Within DFT-HSE06, In4Al2P3As3 (space group P3m1) is found to have a cell volume per atom of 25 Å3/atom.

Within DFT-r2SCAN, Na3CrO4 (space group I-42m) is found to have a cell volume per atom of 15 Å3/atom.

orthorhombic ordered In0.25Ga0.25Al0.5P (space group P222) was studied in DFT-PBEsol, where its DOS near EF (about ±0.2 eV) equals 0.307 states/eV per atom.

Sc3Rh2Ag3 (space group P-62m) was studied in SevenNet-l3i5 (machine-learned potential), where its incompressibility equals 100 GPa.

Within MACE-MPA-0 (machine-learned potential), orthorhombic SSc3 (space group Cmcm) (+1.5% uniaxial strain along [010]) is found to have a cell volume per atom of 20 Å3/atom.

CaVS3 (space group Cmc21) was studied in WC, where its net spin moment equals 0.1 μB per atom.

tetragonal Al4CuMn (space group P4/mmm) was studied in PET-OMat-S (machine-learned potential), where its cell volume per atom equals 14 Å3/atom.

InGa2N2Sb (space group P3m1) (on the lattice of InAl2N2Sb) was studied in N12-SX, where its DOS near EF (about ±0.2 eV) equals 0.129 states/eV per atom.

monoclinic PtS6Se2Zr3 (space group C2/m) was studied in DFT-HSE06, where its computed min. direct gap equals 1.329 eV.

Within PET-OMat-S (machine-learned potential), tetragonal Co3Si5W (space group I-4m2) is found to have a formation energy from the elements of -0.4 eV/atom.

triclinic NaC9H7O7 (space group P-1) (-0.5% uniaxial strain along [001]) was studied in PET-OMAD-S (machine-learned potential), where its cell volume per atom equals 10 Å3/atom. Experiment gives unstrained NaC9H7O7 (P-1) a volume of 10.08 Å³/atom (296 K, diffraction).

Within N12, tetragonal Mn2Zn3Zr (space group P4/mmm) is found to have a cell volume per atom of 15 Å3/atom.